DFT results

We ran DFT-HSE06 on CrMn2I4Br2 (space group C2/m) and found that its calculated bandgap energy is 2.31 eV.
We ran DD-r²SCANH with spin-orbit coupling on Cu2MgSiS4 (space group I-42m) and found that its calculated bandgap energy is 3.36 eV. When Cu2MgSiS4 (Pmn21) is measured, the optical gap is 3.2 eV (at an unstated temperature, by diffuse reflectance).
When MoTeSe (space group P-3m1) is calculated with DFT-HSE06, the calculated bandgap energy is 0.93 eV.
We ran DFT-HSE06 on PbBe2GeAs4 (space group I-4) and found that its calculated bandgap energy is 0.43 eV.
We ran an optimally tuned hybrid with spin-orbit coupling on Y2BaS4 (space group Pnma) and found that its calculated bandgap energy is 3.31 eV.
We ran DFT-HSE06 on BeZn3Te4 (space group I-42m) and found that its calculated bandgap energy is 2.73 eV.
We ran DFT-HSE06 on ordered Mg0.25Cd0.75S (space group I-42m) and found that its calculated bandgap energy is 2.70 eV.
When Ag3VO4 (space group C2/c) is calculated with DFT-HSE06, the calculated bandgap energy is 1.98 eV.
When VGaO4 (space group Cmcm) is calculated with DFT-HSE06, the calculated bandgap energy is 4.76 eV.
We ran DFT-HSE06 on DyPaO4 (space group P4/mmm) (remark: 4f levels left out) and found that its calculated bandgap energy is 4.08 eV.
When K2Sb4S7 (space group C2/c) is calculated with HSE06 with spin-orbit coupling, the calculated bandgap energy is 2.06 eV.
When Na2ZnSn3 (space group Cm) is calculated with DFT-r2SCAN, the calculated bandgap energy is 0.00 eV.
When ordered In0.75Al1.25O3 (space group Ia-3d) is calculated with DFT-HSE06, the calculated bandgap energy is 4.22 eV.
We ran r²SCANh on CuGd3O6 (space group P-1) and found that its calculated bandgap energy is 1.89 eV.
We ran G0W0 with spin-orbit coupling on InAsSe (space group C2/m) and found that its calculated bandgap energy is 0.80 eV.
We ran DFT-HSE06 on WTeS (space group P-3m1) and found that its calculated bandgap energy is 0.80 eV.
When AlCd2CuTe4 (space group I-42m) is calculated with DFT-HSE06, the calculated bandgap energy is 1.84 eV.
When rhombohedral La2NiMnO6 (space group R-3) is calculated with DFT-HSE06, the calculated bandgap energy is 2.66 eV. Experiment gives La2NiMnO6 (P21/c) an optical gap of 1.42 eV (assuming direct allowed transitions, at an unstated temperature, from a Tauc plot of absorption, on a polycrystal).
We ran DFT-r2SCAN on ZnFe3C (space group R-3m) and found that its calculated bandgap energy is 0.00 eV.
We ran DFT-r2SCAN on Zn4Al2O7 (space group P63/mmc) and found that its calculated bandgap energy is 2.05 eV.
We ran r²SCANh on CaHfB2O6 (space group R-3) and found that its calculated bandgap energy is 6.70 eV.
When chalcopyrite ZnSiAs2 is calculated with HSE06 with spin-orbit coupling, the calculated bandgap energy is 1.68 eV. When ZnSiAs2 (I-42d) is measured, the band gap is 1.7 eV (chalcopyrite, 300 K, direct).
When Cu5GeP (space group P4/mmm) is calculated with DFT-r2SCAN, the calculated bandgap energy is 0.00 eV.
We ran r²SCANh on Na3AgSn2O6 (space group C2/m) and found that its calculated bandgap energy is 2.18 eV.